ordered Hf0.5Zr0.5SiO4 (I-4m2, no. 119), +1% biaxial strain in the (110) plane, other dimensions held
functional: GGA-PBEsol
theoretical band gap: 4.3 eV

Ge2W (I4/mmm, no. 139), at 4.5 GPa
functional: GGA-PBE
lowest zone-centre optic mode frequency (negative when imaginary): 170.7 cm⁻¹

ordered Ga0.875Al0.125P (P3m1, no. 156)
functional: PW91
remark: doubtful: it includes the strain energy of another functional's geometry
enthalpy of formation: -0.4 eV/atom

WAs (I41md)
functional: SevenNet-0 (machine-learned potential)
enthalpy of formation: 0.1 eV/atom

O2Sn (P63mc, no. 186)
functional: PBE+D3(BJ)
modulus of rigidity (Hill average): 44.41 GPa
E_Hill: 109.6 GPa
c11: 289.7 GPa
c12: 91.04 GPa
c13: 26.86 GPa
observed: O2Sn (P42/mnm): shear modulus 98 GPa (polycrystal, ultrasonic), Young's modulus 263 GPa (298 K)

CaC2-type C2Lu (I4/mmm, no. 139)
functional: r²SCAN
lowest zone-centre optic mode frequency (negative when imaginary): 318.4 cm⁻¹

cristobalite-type BO4P, -3% biaxial strain in the (001) plane, other dimensions held
functional: GLLB-SC
theoretical smallest direct gap: 11.91 eV

Mo3Pt2RuSi3 (P3m1, no. 156)
functional: PET-OMat-S (machine-learned potential)
K0: 192 GPa

InSe, freestanding sheet, -0.5% biaxial strain in its plane
functional: GGA-PBE
remark: without LO-TO splitting
highest Γ-point phonon frequency: 219 cm⁻¹

wurtzite CSi, started as wurtzite
functional: PBE+D3
atomic volume: 10 A^3/atom
observed: volume 10.34 Å³/atom (diffraction)

ordered Sn0.25Si0.75O2 (C2/m, no. 12), -0.5% biaxial strain in the (100) plane
functional: GGA-PBE
hole effective mass mh* harmonically averaged over directions: 1.380 m₀
strain energy: 0.738 meV atom⁻¹
mean biaxial stress (tension positive): -2.433 GPa

AuFeMnO4 (Pnma, no. 62)
functional: r²SCAN
magnetic moment per atom: 1.1 μB/atom

GeSi7TaW3 (Cm, no. 8), +4.5% uniaxial strain along [010]
functional: r²SCAN
strain energy: 23.89 meV atom⁻¹
uniaxial stress (tension positive): 12.80 GPa

ordered MoS1.5Se0.5 (Cm, no. 8)
functional: PBE+D3(BJ)
a: 12.29 Å
b lattice parameter: 3.184 Å
lattice constant c: 5.509 Å
mass per unit volume: 5.718 g/cc
mean NN distance: 2.418 Å
angle between the a and c axes of the conventional cell: 98.46 °

ZrVP (Pnma)
functional: GGA-PBE
maximum atom-resolved spin moment: 0.000 Bohr magnetons

ordered ReS1.5Se0.5, freestanding sheet
functional: GGA-PBEsol
electronic density of states near the Fermi level (within about 0.2 eV): 0.241 states/eV per atom

Co (I4/mmm, no. 139)
functional: LDA
magnetic moment per atom: 1.6 μB/atom
observed: Co (P63/mmc): saturation moment per atom 1.7 μB (bulk)

YSc2AlN4 (I4/mmm), +3% uniaxial strain along [100]
functional: PET-OMat-S (machine-learned potential)
strain energy: 8.080 meV atom⁻¹
uniaxial stress (tension positive): 6.972 GPa

FeP2S6V (C2, no. 5), at 2 GPa
functional: HSE
remark: doubtful: the step to a band edge, which was taken from another method's bands, may not hold here
theoretical band gap: 2.2 eV

PtSiCSn (P3m1), on the lattice of PbSiCSn
functional: rVV10
remark: doubtful: a control may not isolate what it is meant to, or may not be quite as described
electronic density of states near the Fermi level (within about 0.4 eV): 0.405 states/eV per atom

Al4TaTi (F222, no. 22)
functional: GGA-PBE
atomic volume: 17 A^3/atom

B2 AuZn (Pm-3m, no. 221), at 8 GPa
functional: GGA-PBEsol
atomic volume: 15 A^3/atom
observed: AuZn (Pm-3m) at ambient pressure: volume 15.48 Å³/atom (diffraction)

alpha-Fe2O3 (R-3c), no spin
functional: GGA-PBEsol
electronic density of states near the Fermi level (within about 0.4 eV): 1.247 states/eV per atom
total energy with respect to the ferromagnetically initialised solution: 127.3 meV per Fe atom

Cd2Pb3Se5 (C2/m, no. 12), -2% biaxial strain in the (001) plane
functional: r²SCAN
atomic volume: 26 A^3/atom

CdIn2 (I4/mmm, no. 139)
functional: GGA-PBEsol
atomic volume: 25 A^3/atom

OI-HfO2, +0.8% biaxial strain in the (100) plane
functional: GGA-PBEsol
atomic volume: 11 A^3/atom
observed: unstrained HfO2 (Pbca): volume 11.04 Å³/atom (diffraction)

CdNa2Sn (P63/mmc, no. 194)
functional: MACE-MPA-0 (machine-learned potential)
atomic volume: 28 A^3/atom
observed: volume 27.25 Å³/atom (diffraction)

FeNi (P-6m2, no. 187), +3% shear strain between [1-100] and [0001]
functional: GGA-PBE
electronic density of states near the Fermi level (within about 0.2 eV): 0.891 states/eV per atom
⟨vF⟩: 3.249 10⁵ m/s
spin polarization around the Fermi energy: -45.74 %
maximum atom-resolved spin moment: 2.439 Bohr magnetons
observed: unstrained FeNi (alloy, Fm-3m): ordered moment 2.6 μB (for Fe, neutron diffuse scattering)

Ge2Mg3NiO8 (P-3m1, no. 164)
functional: r²SCAN
magnetic moment per atom: 0.0 μB/atom

LaRhSi3 (I4mm, no. 107), +3.6% shear strain between [100] and [001]
functional: GGA-PBEsol
lowest zone-centre optic mode frequency (negative when imaginary): 127.5 cm⁻¹

cubic BaZrO3 (Pm-3m), +2% biaxial strain in the (111) plane, other dimensions held
functional: GGA-PBEsol
strain energy: 13.35 meV atom⁻¹
mean biaxial stress (tension positive): 6.979 GPa

CaO6PbZr2 (Amm2, no. 38)
functional: GGA-PBE
theoretical smallest direct gap: 3.379 eV